Simulation summary

## LaRhPtAl2(100) slab (P4/nmm, No. 129), 8.7 Å film
vdW-DF3-opt1 results
DOS near EF (about ±0.2 eV): 0.721 states/eV per atom

## Fr2Na3I5(010) slab (C2/m, No. 12), 7.4 Å film
HSE03 results
remark: doubtful: it includes the strain energy of another functional's geometry
specific surface energy: 0.2 J/m^2

## La2NiIn10 (I4/mmm, No. 139), neutral vacancy on the lanthanum sublattice (V_La), 26-atom cell
DFT (PBEsol) results
remark: doubtful
DOS near EF (about ±0.4 eV): 0.340 states/eV per atom

## Hf4NbN5 (I4/m), (001) surface, 4.5 Å film
DFT (PBEsol) results
remark: doubtful
DOS near EF (about ±0.2 eV): 0.432 states/eV per atom

## Rb6K6Pd6SiC11 (P31m)
LC-ωPBE results
calculated largest eigenvalue gap in the neighborhood of the Fermi level: 5.866 eV
calculated ε(lowest unoccupied) − ε(highest occupied): 5.866 eV

## ZrNiBi (Cmcm)
r²SCAN+D3(BJ) results
DOS near EF (about ±0.2 eV): 0.550 states/eV per atom

## CaCoSb2, (101) film, about 8 Å thick (on the ordered crystal's own axes), with Sn for the outermost Sb
r²SCAN-L results
work function Φ: 3.8 eV

## CaPd2In7 (I4/mmm, No. 139)
rev-vdW-DF2 results
remark: doubtful: it includes the strain energy of another functional's geometry
ΔHf: -0.4 eV/atom

## TiCrN (P4/nmm), neutral Cr vacancy, 24-atom cell
r2SCAN meta-GGA results
remark: doubtful
DOS near EF (about ±0.4 eV): 0.406 states/eV per atom
spin polarisation of the electronic states near the Fermi level: -3.25 %
total spin magnetic moment of the cell: 2.557 Bohr magnetons
maximum site-projected spin moment: 2.046 Bohr magnetons

## TlCl(001) slab (Fm-3m, No. 225), 15.8 Å film
DFT (PBEsol) results
calculated electronic band gap: 2.3 eV
experimental value: bulk TlCl (Pm-3m): band gap 3.2 eV (single crystal, luminescence excitation spectra)

## BaSr2TaN3 (Amm2)
r2SCAN meta-GGA results
atomic volume: 21 Å³ per atom

## zircon ScVO4
HSE06 hybrid DFT results
elastic constant C44: 26.37 GPa
VRH Poisson's ratio: 0.368
polycrystalline longitudinal elastic wave velocity vl: 7.755 km/s
transverse acoustic velocity vT in polycrystalline form: 3.545 km/s
Debye temperature from elastic wave velocities: 523.6 K

## wurtzite-stannite Cu2HgGeS4 (Pmn21), P substituting for S (site 3 of 3), 1 in 16
r2SCAN meta-GGA results
calculated largest eigenvalue gap in the neighborhood of the Fermi level: 0.444 eV
calculated ε(lowest unoccupied) − ε(highest occupied): 0.000 eV
experimental value: undoped Cu2HgGeS4 (high-temperature orthorhombic, Pmn21): band gap 1.6 eV

## In4NP3, (11-20) film, about 10 Å thick, with As for the outermost P
HSE06 hybrid DFT results
VBM depth below vacuum: 5.4 eV

## U2PtC2(110) slab (I4/mmm, No. 139), 9.8 Å film
r2SCAN meta-GGA results
DOS near EF (about ±0.2 eV): 0.948 states/eV per atom
spin polarisation of the electronic states near the Fermi level: 59.76 %
maximum site-projected spin moment: 1.768 Bohr magnetons

## MoMnIrSi (F-43m), (110) surface, 6.3 Å film
r2SCAN meta-GGA results
remark: doubtful
net magnetization: 0.6 μ_B/atom

## PtCu4Ga (P-3m1), (11-20) surface, 8.3 Å film
r2SCAN meta-GGA results
DOS near EF (about ±0.2 eV): 0.323 states/eV per atom

## Ti2Ga5 (P4/mbm, No. 127)
DFT (PBEsol) results
DOS near EF (about ±0.4 eV): 0.551 states/eV per atom

## Ta2MnFe (P4/mmm, No. 123)
HSE06 hybrid DFT results
DOS near EF (about ±0.2 eV): 0.424 states/eV per atom
spin polarisation of the electronic states near the Fermi level: 64.54 %
maximum site-projected spin moment: 2.039 Bohr magnetons

## CsFe2Se3(110) slab (Cmcm, No. 63), 22.1 Å film
DFT (PBEsol) results
DOS near EF (about ±0.2 eV): 0.553 states/eV per atom
spin polarisation of the electronic states near the Fermi level: -26.05 %
maximum site-projected spin moment: 0.926 Bohr magnetons

## LaNb2Al4(100) slab (I4/mmm, No. 139), 7.0 Å film
HSE03 results
calculated electronic band gap: 0.0 eV

## 24R-SiC, substitutional rhenium on the silicon site (Re_Si) (site 6 of 8), 12.5% Re
r2SCAN meta-GGA results
remark: doubtful: the moment doesn't fit the electron count, so bands are partly filled on this k-mesh
total spin magnetic moment of the cell: 0.826 Bohr magnetons
maximum site-projected spin moment: 0.369 Bohr magnetons

## La3RhO7 (Cmcm, No. 63)
PBEsol+SOC results
DOS near EF (about ±0.4 eV): 0.411 states/eV per atom
maximum site-projected spin moment: 0.954 Bohr magnetons
maximum absolute local orbital moment: 0.131 Bohr magnetons

## Rh2Pd7(10-10) slab (P-31m, No. 162), 16.3 Å film
HSE06 hybrid DFT results
DOS near EF (about ±0.2 eV): 1.099 states/eV per atom